compound  space group  case  lab value  theory  remark  result
BaCaCr2O6  P4/mmm  -  -  GGA-PBEsol  not the ground state  lattice parameter a 3.828 Å; lattice parameter c 7.544 Å; volumetric mass density 5.669 g/cm³; average nearest-neighbor distance ⟨dNN⟩ 2.041 Å; min. Ca–1NN distance 2.613 Å; maximum first-shell Ca–neighbour separation r_max 2.707 Å
Li2Pd2PtSN8  C2/m  -  -  GGA-PBE  -  lattice parameter a 10.10 Å; lattice constant b 6.136 Å; lattice parameter c 5.871 Å; volumetric mass density 6.136 g/cm³; average nearest-neighbor distance ⟨dNN⟩ 1.898 Å; conventional unit-cell parameter β 122.7 degrees
Bi₈Te₉  R-3m, #166  +1.5% (0001) biaxial strain  unstrained Bi8Te9 (R-3m): a = 4.425 Å (powder XRD)  PBE+D3(BJ)  -  lattice parameter a 4.478 Å; lattice parameter c 100.3 Å; volumetric mass density 8.067 g/cm³; average nearest-neighbor distance ⟨dNN⟩ 3.115 Å; min. Bi–1NN distance 3.071 Å; maximum first-shell Bi–neighbour separation r_max 3.263 Å
W4Mo  R-3m  +1% biaxial strain in the (0001) plane  -  GGA-PBEsol  -  lattice parameter a 4.497 Å; lattice parameter c 13.53 Å; volumetric mass density 17.48 g/cm³; average nearest-neighbor distance ⟨dNN⟩ 2.705 Å; min. W–1NN distance 2.704 Å; maximum first-shell W–neighbour separation r_max 2.750 Å
ordered WS₁.₅Te₀.₅  Pmc2₁, #26  -1.2% [100] uniaxial strain  -  PBE+D3(BJ)  -  lattice parameter a 3.200 Å; lattice constant b 5.580 Å; lattice parameter c 12.83 Å; volumetric mass density 8.576 g/cm³; average nearest-neighbor distance ⟨dNN⟩ 2.457 Å; min. S–1NN distance 2.404 Å
SnGeTe2  R-3m  +1.6% biaxial strain in the (0001) plane  -  r²SCAN  -  lattice parameter a 4.428 Å; lattice parameter c 21.15 Å; volumetric mass density 6.193 g/cm³; average nearest-neighbor distance ⟨dNN⟩ 3.073 Å; min. Ge–1NN distance 3.039 Å; maximum first-shell Ge–neighbour separation r_max 3.039 Å
ordered ZnS₀.₅Se₀.₅  P3m1, #156  -0.75% (0001) biaxial strain  -  LDA  -  lattice parameter a 3.810 Å; lattice parameter c 6.347 Å; volumetric mass density 5.031 g/cm³; average nearest-neighbor distance ⟨dNN⟩ 2.321 Å; min. S–1NN distance 2.293 Å; maximum first-shell S–neighbour separation r_max 2.318 Å
MoVN₂  P6₃/mmc, #194  -  -  GGA-PBE  -  lattice parameter a 2.794 Å; lattice parameter c 11.03 Å; volumetric mass density 7.789 g/cm³; average nearest-neighbor distance ⟨dNN⟩ 2.094 Å
FeLi₂Te₂  P-4m2, #115  +1% (001) biaxial strain  -  GGA-PBE  not the ground state  lattice parameter a 4.454 Å; lattice parameter c 6.598 Å; volumetric mass density 4.123 g/cm³; average nearest-neighbor distance ⟨dNN⟩ 2.738 Å; min. Li–1NN distance 2.715 Å; maximum first-shell Li–neighbour separation r_max 2.830 Å
TiSSe  -  2D form, uniaxially strained in-plane by -1.2%, normal to a shortest lattice vector  -  GGA-PBEsol  -  lattice parameter a 3.411 Å; lattice constant b 5.845 Å; average nearest-neighbor distance ⟨dNN⟩ 2.430 Å; vertical height h between the lowest and highest atoms 3.167 Å; min. Ti–1NN distance 2.382 Å; maximum first-shell Ti–neighbour separation r_max 2.551 Å
tetrataenite (FeNi)  -  pressure: 3 GPa  FeNi (P4/mmm) at ambient pressure: a = 2.533, c = 3.582 Å (diffraction); FeNi (tetrataenite, P4/mmm) at ambient pressure: density 8.28 g/cm³  GGA-PBEsol  -  lattice parameter a 2.453 Å; lattice parameter c 3.523 Å; volumetric mass density 8.976 g/cm³; average nearest-neighbor distance ⟨dNN⟩ 2.453 Å; min. Ni–1NN distance 2.453 Å; maximum first-shell Ni–neighbour separation r_max 2.472 Å
Ni₅PtFe₆  P4/mmm, #123  -0.8% [110] uniaxial strain  -  GGA-PBE  -  lattice parameter a 2.568 Å; lattice parameter c 21.50 Å; volumetric mass density 9.648 g/cm³; average nearest-neighbor distance ⟨dNN⟩ 2.519 Å; min. Ni–1NN distance 2.514 Å; maximum first-shell Ni–neighbour separation r_max 2.568 Å
gold monoiodide  P4₂/ncm, #138  -  a = 4.355, c = 13.709 Å (295 K, synchrotron powder XRD), density 8.25 g/cm³ (tetragonal)  PBE+D3(BJ)  -  lattice parameter a 4.270 Å; lattice parameter c 13.78 Å; volumetric mass density 8.564 g/cm³; average nearest-neighbor distance ⟨dNN⟩ 2.637 Å; min. Au–1NN distance 2.637 Å; maximum first-shell Au–neighbour separation r_max 2.637 Å
ordered Rb₀.₇₅Cs₀.₂₅Cl₀.₇₅I₀.₂₅  Pm-3m, #221  -  -  GGA-PBE  -  lattice parameter a 7.040 Å; volumetric mass density 2.963 g/cm³; average nearest-neighbor distance ⟨dNN⟩ 3.520 Å; min. Cl–1NN distance 3.520 Å; maximum first-shell Cl–neighbour separation r_max 3.520 Å
ordered In₀.₇₅Ga₀.₂₅Te₀.₅Se₀.₅  P3m1, #156  -1.5% [1-100] uniaxial strain  -  PBE+D3(BJ)  -  lattice parameter a 4.078 Å; lattice parameter c 16.88 Å; volumetric mass density 5.598 g/cm³; average nearest-neighbor distance ⟨dNN⟩ 2.692 Å; min. Ga–1NN distance 2.623 Å; maximum first-shell Ga–neighbour separation r_max 2.689 Å
Ti3Nb3Al2C4  P3m1  -2% uniaxial strain along [11-20]  -  GGA-PBEsol  -  lattice parameter a 3.067 Å; lattice parameter c 18.76 Å; volumetric mass density 5.765 g/cm³; average nearest-neighbor distance ⟨dNN⟩ 2.242 Å; min. C–1NN distance 2.054 Å; maximum first-shell C–neighbour separation r_max 2.206 Å
ordered Sn₁.₅Ge₁.₅As₄  R3, #146  -2% [0001] uniaxial strain  -  GGA-PBE  -  lattice parameter a 12.77 Å; lattice parameter c 7.697 Å; volumetric mass density 5.382 g/cm³; average nearest-neighbor distance ⟨dNN⟩ 2.543 Å; min. Ge–1NN distance 2.486 Å; maximum first-shell Ge–neighbour separation r_max 2.547 Å
Li₄Nb₃Ti  Im-3m, #229  -  -  GGA-PBEsol  -  lattice parameter a 6.190 Å; volumetric mass density 4.962 g/cm³; average nearest-neighbor distance ⟨dNN⟩ 2.680 Å; min. Li–1NN distance 2.680 Å; maximum first-shell Li–neighbour separation r_max 2.680 Å
InAgClBr  Amm2, #38  -1.5% [100] uniaxial strain  -  rev-vdW-DF2  -  lattice parameter a 3.886 Å; lattice constant b 4.104 Å; lattice parameter c 13.93 Å; volumetric mass density 5.053 g/cm³; average nearest-neighbor distance ⟨dNN⟩ 2.783 Å; min. Ag–1NN distance 2.613 Å
ZrSnS2Se2  Pm  -  -  PBE+D3(BJ)  -  lattice parameter a 5.940 Å; lattice constant b 3.697 Å; lattice parameter c 6.569 Å; volumetric mass density 4.974 g/cm³; average nearest-neighbor distance ⟨dNN⟩ 2.585 Å; conventional unit-cell parameter β 91.31 degrees
VFeBi  F-43m  -  -  r²SCAN  -  lattice parameter a 5.891 Å; volumetric mass density 10.26 g/cm³; average nearest-neighbor distance ⟨dNN⟩ 2.551 Å
Ni₂Mo₂W  C2/m, #12  +2% [100] uniaxial strain  -  GGA-PBE  -  lattice parameter a 8.981 Å; lattice constant b 2.626 Å; lattice parameter c 6.680 Å; volumetric mass density 11.65 g/cm³; average nearest-neighbor distance ⟨dNN⟩ 2.613 Å; min. Mo–1NN distance 2.609 Å
NbZrHf₂N₄  Cmmm, #65  -4.5% [001] uniaxial strain  -  r²SCAN  -  lattice parameter a 6.523 Å; lattice constant b 9.065 Å; lattice parameter c 3.047 Å; volumetric mass density 11.01 g/cm³; average nearest-neighbor distance ⟨dNN⟩ 2.232 Å; min. N–1NN distance 2.231 Å
yavapaiite-type MoBaP₂O₈  -  +0.8% (001) biaxial strain  MoBaP2O8 (C2/m): a = 8.178, b = 5.278, c = 7.802 Å (2 K, high-resolution neutron powder diffraction, on the paper's own axes)  GGA-PBEsol  -  lattice parameter a 8.437 Å; lattice constant b 5.310 Å; lattice parameter c 7.672 Å; volumetric mass density 4.098 g/cm³; average nearest-neighbor distance ⟨dNN⟩ 1.679 Å; min. O–1NN distance 1.518 Å
GaIn₂ScO₆  R3, #146  +1.5% (0001) biaxial strain  -  GGA-PBEsol  -  lattice parameter a 5.427 Å; lattice parameter c 13.97 Å; volumetric mass density 6.156 g/cm³; average nearest-neighbor distance ⟨dNN⟩ 2.058 Å; min. Sc–1NN distance 2.097 Å; maximum first-shell Sc–neighbour separation r_max 2.181 Å
ordered In₀.₂₅Ga₀.₅Sc₀.₂₅N  P3m1, #156  -  -  GGA-PBEsol  -  lattice parameter a 3.343 Å; lattice parameter c 10.81 Å; volumetric mass density 5.635 g/cm³; average nearest-neighbor distance ⟨dNN⟩ 1.999 Å; min. Ga–1NN distance 1.937 Å; maximum first-shell Ga–neighbour separation r_max 2.017 Å
Ca2Si2AsP2Br3  Cm  -  -  GGA-PBEsol  -  lattice parameter a 18.09 Å; lattice constant b 4.029 Å; lattice parameter c 7.087 Å; volumetric mass density 3.317 g/cm³; average nearest-neighbor distance ⟨dNN⟩ 2.484 Å; conventional unit-cell parameter β 96.22 degrees
ordered Cr₂S₁.₅Se₁.₅  R3, #146  -0.8% [0001] uniaxial strain  -  r²SCAN  -  lattice parameter a 6.123 Å; lattice parameter c 17.10 Å; volumetric mass density 4.853 g/cm³; average nearest-neighbor distance ⟨dNN⟩ 2.437 Å; min. Se–1NN distance 2.490 Å; maximum first-shell Se–neighbour separation r_max 2.541 Å
NbSSe  P63mc  at 1 GPa  -  r2SCAN+D3(BJ)  -  lattice parameter a 3.381 Å; lattice parameter c 12.36 Å; volumetric mass density 5.533 g/cm³; average nearest-neighbor distance ⟨dNN⟩ 2.506 Å; average of the 6 shortest interatomic distances from the Nb site 2.529 Å
Pd₂CoTi₃Ge₃  Amm2, #38  -  -  GGA-PBE  -  lattice parameter a 3.735 Å; lattice constant b 11.46 Å; lattice parameter c 6.381 Å; volumetric mass density 7.704 g/cm³; average nearest-neighbor distance ⟨dNN⟩ 2.494 Å; min. Ti–1NN distance 2.645 Å
ordered HgCl₀.₅I₀.₅  I4mm, #107  +2% [110] uniaxial strain  -  r2SCAN+D3(BJ)  -  lattice parameter a 4.802 Å; lattice parameter c 11.30 Å; volumetric mass density 7.184 g/cm³; average nearest-neighbor distance ⟨dNN⟩ 2.562 Å; min. I–1NN distance 2.719 Å; maximum first-shell I–neighbour separation r_max 2.719 Å
ordered In₀.₅Al₀.₅N  P3m1, #156  pressure: 6 GPa  -  GGA-PBE  -  lattice parameter a 3.292 Å; lattice parameter c 5.445 Å; volumetric mass density 5.518 g/cm³; average nearest-neighbor distance ⟨dNN⟩ 1.945 Å